According to SevenNet-0 (machine-learned potential), Fe5Pt3Ni2 (P4/mmm) has an elastic constant C$_{44}$ of 75.80 GPa, a VRH Poisson's ratio of 0.356, a polycrystalline longitudinal sound velocity of 4.660 km s⁻¹, a polycrystalline transverse sound velocity of 2.200 km s⁻¹ and a θ$_D$ from elastic constants of 314.6 K. At the LDA level, trigonal C$_5$GeSn$_6$ (P3m1, No. 156) (remark: doubtful) shows a D(E) averaged from about 0.4 eV below to about 0.4 eV above E$_F$ of 0.198 states/eV per atom. According to optB88-vdW, hexagonal AsI$_2$LuPb (P-6m2, No. 187) has an enthalpy of formation of -0.7 eV per atom. At the GGA-PBE level, tetragonal Ba$_2$O$_6$TiZr (P4/mmm, No. 123) (+2% equibiaxial strain in (100)) shows an electron band mass of 0.64 m_0. As measured, unstrained MgO (rock salt, Fm-3m) has a band gap of 7.7 eV. According to HSE06@PBE, wurtzite magnesium oxide (P6$_3$mc, No. 186) (+0.8% [0001] uniaxial strain) has a calculated minimum direct energy gap of 5.088 eV. According to GGA-PBE, orthorhombic CdSeTeZn (Ima2, No. 46) has an enthalpy of formation of -0.5 eV per atom. According to PBE+D3(BJ), In2SbI (P63mc) (+2% biaxial strain in the (0001) plane) has a calculated minimum direct energy gap of 0.912 eV. At the PBE+SOC level, a sheet of tin monoxide shows a calculated bandgap energy of 3.0 eV. According to GGA-PBE, Li2SrFe2 (P63/mmc) has an enthalpy of formation of 0.4 eV per atom. According to LDA, rhombohedral Ga$_2$InO$_6$Sc (R3, No. 146) (-1.5% equibiaxial strain in (0001)) has a calculated minimum direct energy gap of 2.973 eV. At the MS2 level, monoclinic AlGaS$_3$ (Cm, No. 8) shows a calculated minimum direct energy gap of 1.825 eV. At the PBE+D3(BJ) level, orthorhombic Mo$_2$NbReS$_8$ (Imm2, No. 44) shows an enthalpy of formation of -1.0 eV per atom. According to MACE-MPA-0 (machine-learned potential), rhombohedral BiO$_3$Ru (R3c, No. 161) has a bulk modulus B$_0$ of 123 GPa. At the PET-OMat-S (machine-learned potential) level, orthorhombic Cu$_2$NiSn (Cmcm, No. 63) (-0.5% equibiaxial strain in (001)) shows a strain energy per atom of 0.373 meV/atom and a mean in-plane stress σ$_∥$ (positive = tensile) of -0.882 GPa. According to GGA-PBE, orthorhombic Cu$_2$FeSn (Amm2, No. 38) (at 6 GPa) has a V/N of 14 Å^3/atom. At the HSE06@PBE level, SiGe5N8 (Cc) shows a calculated minimum direct energy gap of 4.284 eV. According to CHGNet 0.3.0 (machine-learned potential), monoclinic O$_8$SiSn$_3$ (P2/m, No. 10) (at 20 GPa) has a V/N of 10 Å^3/atom. Measurements on Pb0.5Sr0.5TiO3 (alloy) find an optical gap of 3.55 eV (film). At the HSE level, tetragonal O$_6$PbSrTi$_2$ (P4/mmm, No. 123) (at 5 GPa) shows a calculated bandgap energy of 2.7 eV. According to GGA-PBEsol, cubic O$_4$SiSn (F-43m, No. 216) (remark: without LO-TO splitting) has a highest phonon wavenumber at q = 0 (without LO–TO splitting) of 1084 1/cm. At the GGA-PBE level, NaLiMn2S4 (Pm) shows a V/N of 22 Å^3/atom. According to GGA-PBE, orthorhombic Ge$_2$SeSnTe$_2$ (Imm2, No. 44) (+3.6% biaxial (001) strain at constant perpendicular cell length) has a mean in-plane stress σ$_∥$ (positive = tensile) of 3.128 GPa. At the PET-MAD-S 1.6 (machine-learned potential) level, trigonal LiCAF (P-31c, No. 163) shows an enthalpy of formation of -3.9 eV per atom. As measured, unstrained Te (P3121) has a band gap of 0.33 eV (0 K). According to PBE+D3(BJ), trigonal Te (P3121) (+1% biaxial strain in the (0001) plane) (remark: doubtful: the gap is so narrow that the bands may be crossed or inverted) has a calculated minimum direct energy gap of 0.092 eV. As measured, SrTiO3 (I4/mcm) has a band gap of 3.26 eV (perovskite, single crystal, 3 K, optical absorption). According to GGA-PBE, tetragonal strontium titanate has a calculated bandgap energy of 1.9 eV.